{"formula": "CSe2", "sg": "P4_2/mnm", "case": "P = 0.5 GPa, starting from P41212", "xc": "r2SCAN", "calculated bandgap energy [eV]": 2.27}
{"formula": "LaAuAg", "sg": "I4mm", "xc": "MACE-MPA-0 (machine-learned potential)", "lowest q = 0 optical phonon frequency ν_opt (minus sign if imaginary) [cm⁻¹]": 56.74}
{"formula": "SrPdAs", "sg": "P-6m2", "case": "using the BaPdAs cell parameters", "xc": "r2SCAN", "bulk elastic modulus [GPa]": 47}
{"formula": "Ga2Al2B3N7", "sg": "Imm2", "xc": "HSE06", "calculated bandgap energy [eV]": 3.76}
{"formula": "W2MoS4Te2", "sg": "P3m1", "xc": "r²SCAN+D3(BJ)", "remark": "doubtful: the gap is so narrow that the bands may be crossed or inverted", "calculated bandgap energy [eV]": 0.11}
{"formula": "Ti2MnCoSb2", "sg": "R3m", "xc": "BEEF-vdW", "DOS within ~0.2 eV of EF [states/eV per atom]": 0.575, "electron spin polarization in an energy window around EF [%]": -67.36, "largest on-site spin moment [μB]": 2.035}
{"formula": "BaRu2GeP", "sg": "I4mm", "xc": "HSE06", "bulk elastic modulus [GPa]": 77}
{"formula": "Co2Pt3Ni2", "sg": "I4mm", "xc": "BLYP", "DOS within ~0.2 eV of EF [states/eV per atom]": 1.147, "electron spin polarization in an energy window around EF [%]": -58.13, "largest on-site spin moment [μB]": 1.839}
{"formula": "InSbSTe2", "sg": "Cm", "xc": "HSE06", "remark": "doubtful: it includes the strain energy of another functional's geometry", "formation energy per atom [eV/atom]": 0.07}
{"formula": "PuRu", "sg": "Pm-3m", "xc": "LDA", "remark": "doubtful", "DOS within ~0.2 eV of EF [states/eV per atom]": 2.572, "average Fermi velocity [10⁵ m/s]": 1.594, "electron spin polarization in an energy window around EF [%]": 79.67, "largest on-site spin moment [μB]": 4.410}
{"formula": "BaB2F8", "sg": "P-3m1", "xc": "r²SCAN+rVV10", "V/N [Å³/atom]": 13.3, "observed": "BaB2F8 (C2/m): volume 12.61 Å³/atom (200 K, diffraction)"}
{"formula": "SrSO3", "sg": "P21/m", "xc": "PBEsol", "formation energy per atom [eV/atom]": -2.31, "observed": "SrSO3 (phase not stated): formation enthalpy -1177 kJ/mol, or -2.44 eV/atom (298 K)"}
{"formula": "B8 AlAs", "case": "ε_[0001] = -1%, uniaxial", "xc": "MACE-MPA-0 (machine-learned potential)", "V/N [Å³/atom]": 18.5, "observed": "unstrained AlAs (F-43m): volume 22.67 Å³/atom (diffraction)"}
{"formula": "LiUO3", "sg": "R-3c", "xc": "SevenNet-l3i5 (machine-learned potential)", "Hill shear modulus [GPa]": 48.90, "modulus of elasticity (Hill average) [GPa]": 128.9, "elastic modulus C11 [GPa]": 184.4, "elastic modulus C12 [GPa]": 84.54, "elastic modulus C13 [GPa]": 91.00, "elastic modulus C33 [GPa]": 161.4}
{"formula": "CsKLaBiS4", "sg": "P2/m", "xc": "r2SCAN", "V/N [Å³/atom]": 30.4}
{"formula": "AsSeO", "sg": "I4/mmm", "xc": "PBEsol", "remark": "without LO-TO splitting", "highest phonon wavenumber at q = 0 (without LO–TO splitting) [cm⁻¹]": 397}